Simulation summary

## BaPtSi3 in I4mm, under uniaxial strain of -1% in the [001] direction
RPBE results
volume: 20 Å³/atom

## InGaAlP3 in Cm
GFN1-xTB (tight binding) results
volume: 23 Å³/atom

## Sr2OI2 in Cmmm
GGA-PBEsol results
volume: 30 Å³/atom
observed: Sr2OI2 (Ibam): volume 31.09 Å³/atom (173 K, diffraction)

## MgZnO2 in P4/mmm, -2.25% biaxial strain in the (100) plane
LDA results
volume: 9 Å³/atom